Compound; Symmetry; Case; Theory; Remark; Result; lab value
WZr4C5; R-3m; under uniaxial strain of -1.5% in the [0001] direction; GGA-PBEsol; -; mean ε_trans 0.388 %; -
ScPb2NbO6; P4/mmm; -; GGA-PBEsol; doubtful; directional harmonic mean hole mass ⟨1/m_h*⟩⁻¹ 0.445 m_0; -
MnMg4O5; I4/mmm; biaxial ε_∥ = +2%, (001) plane; GGA-PBEsol; -; "density of states within about 0.2 eV of the Fermi energy 0.049 states/eV per atom; spin polarisation near the Fermi level 32.13 %; maximum local spin moment 4.306 μB; E_strained − E_unstrained 6.004 meV per atom; mean in-plane normal stress in the tension-positive convention 4.998 GPa"; -
ZnCdO2; P3m1; (0001)-plane biaxial strain: -1.5%, cell clamped out of plane; SevenNet-0 (machine-learned potential); -; "E_strained − E_unstrained 4.700 meV per atom; mean in-plane normal stress in the tension-positive convention -3.542 GPa"; -
NbCrSi; P-62m; +1.6% uniaxial strain along [11-20]; GGA-PBE; -; cell volume per atom 14 Å3/atom; -
AlScN2; P-4m2; -; GGA-PBE; -; cell volume per atom 13 Å3/atom; -
PtCo7Fe8; P4/mmm; -; EAM (force field); -; "G_H 71.75 GPa; E_Hill 192.0 GPa; C11 240.0 GPa; C12 181.7 GPa; C13 176.8 GPa; C33 229.7 GPa"; -
MoWS4; P-6m2; biaxial ε_∥ = -2%, (0001) plane; PBE+D3(BJ); -; lattice strain Δd/d_0 of the (0001) planes 0.671 %; -
α-Ti; -; -; DFT-LDA; -; "density of states within about 0.2 eV of the Fermi energy 1.105 states/eV per atom; average v_F 2.671 10⁵ m/s"; -
Sn2CuAgNi4; R-3m; (10-10)-plane biaxial strain: +1.5%, cell clamped out of plane; GGA-PBE; -; "density of states within about 0.2 eV of the Fermi energy 0.580 states/eV per atom; E_strained − E_unstrained 5.803 meV per atom; mean in-plane normal stress in the tension-positive convention 4.263 GPa"; -
hcp Al; P63/mmc; -; MACE-MPA-0 (machine-learned potential); -; cell volume per atom 16 Å3/atom; Al (Fm-3m): volume = 16.41 Å³/atom (diffraction)
alpha-SnPbF4; -; -; DFT-LDA; -; calculated lowest direct band-gap energy E_dir 3.293 eV; SnPbF4 (fluorite, Fm-3m): band gap = 3.5 eV (quenched to room temperature)
rock-salt HfC; -; -; GGA-PBE; without LO-TO splitting; highest-frequency Γ mode without LO–TO splitting 433 1/cm; -
VBaO2S; Pmm2; NM calculation; GGA-PBEsol; -; cell volume per atom 17 Å3/atom; -
Sm2S3; Pnma; -; r²SCAN; -; magnetization M 2.0 μ_B/atom; -
MnCaB3O7; Cmme; -; PBE+U; -; cell volume per atom 9 Å3/atom; -
ZrTe2I2; -; two-dimensional structure; HSE; -; valence band maximum below the vacuum level 5.8 eV; -
V2ZrHfS8; P2/m; +2.25% [010]/[100] shear strain; PBE+D3(BJ); -; calculated band-gap energy 0.0 eV; -
Al2NAs; Cm; -; r²SCAN; -; "crystallographic density D_x 3.772 g/cm³; avg. NN distance r_NN 2.076 Å; lattice constant a 13.21 Å; b 3.534 Å; lattice parameter c 8.386 Å; angle β between the conventional lattice vectors a and c 105.4 degrees"; -
In6N5P; P3m1; -; LAK; -; calculated band-gap energy 0.0 eV; -
Ti2SrCaO6; Amm2; biaxial ε_∥ = -1%, (001) plane; r²SCAN+D3(BJ)-ATM; -; effective mass of electrons 0.65 m_0; -
B2 AlNi; Pm-3m; biaxial ε_∥ = -0.75%, (111) plane; GGA-PBE; -; "lattice constant a 2.881 Å; crystallographic density D_x 5.949 g/cm³; avg. NN distance r_NN 2.489 Å; shortest Ni–neighbor distance in the first coordination shell 2.489 Å; largest Ni–ligand distance in the first coordination shell 2.514 Å; lattice strain Δd/d_0 of the (111) planes 0.373 %"; "unstrained AlNi (CsCl type, Pm-3m): a = 2.88 Å (298 K); unstrained AlNi (Pm-3m): density = 5.86 g/cm³"
CdHgSe2; P3m1; at 3 GPa; GGA-PBE; -; "lattice constant a 4.318 Å; lattice parameter c 7.057 Å; crystallographic density D_x 6.864 g/cm³; avg. NN distance r_NN 2.639 Å; shortest Cd–neighbor distance in the first coordination shell 2.632 Å; largest Cd–ligand distance in the first coordination shell 2.637 Å"; -
SnCdCu2Te2S2; Fmm2; -; GGA-PBEsol; -; "lattice constant a 8.269 Å; b 8.278 Å; lattice parameter c 11.59 Å; crystallographic density D_x 5.673 g/cm³; avg. NN distance r_NN 2.422 Å; shortest Sn–neighbor distance in the first coordination shell 2.504 Å"; -